Calculated properties

compound & symmetry & system & experiment & method & theoretical E$_{g}$ [eV] \\
\hline
Ta$_{2}$GaC MAX phase & - & +2.4% biaxial strain in the (0001) plane & - & r2SCAN+rVV10 & 0.0 \\
ScGa$_{3}$N$_{3}$As & P3m1, No. 156 & - & - & hybrid DFT (HSE06) & 0.0 \\
Y2CuAgSn & Pm & - & - & HISS & 0.0 \\
rock-salt indium(III) phosphide & - & -2.25% uniaxial strain along [111], other dimensions held & unstrained InP (phase not stated): band gap = 1.42 eV (at low temperature) & DFT (PBEsol) & 0.0 \\
Heusler TiNi$_{2}$In & - & - & - & SOGGA & 0.0 \\
Cd3Zn2Te5 & R3m & +3% uniaxial strain along [11-20] & Zn0.40Cd0.60Te (alloy, F-43m): band gap = 1.84 eV (film, 4.5 K, exciton photoluminescence plus binding energy) & HSEsol & 1.5 \\
Sr$_{5}$AsP$_{7}$ & Cm, No. 8 & - & - & DSH & 1.9 \\
BaRuIrGe$_{2}$ & F222, No. 22 & - & - & hybrid DFT (HSE06) & 0.0 \\
Sn$_{6}$SiO$_{8}$ & F$\bar{4}$3m, No. 216 & +1.12% shear strain between [110] and [001] & - & DFT-LDA & 1.6 \\
Rb$_{2}$Li$_{2}$TeSe & Imma, No. 74 & - & - & r2SCAN+D4+SOC & 2.7 \\
Hg$_{3}$In$_{3}$As$_{2}$PSe$_{3}$ & Cm, No. 8 & +4.5% biaxial strain in the (010) plane, other dimensions held & - & hybrid DFT (HSE06) & 0.0 \\
CdHgZn$_{2}$S$_{4}$ & P$\bar{4}$2m, No. 111 & - & - & WC & 0.8 \\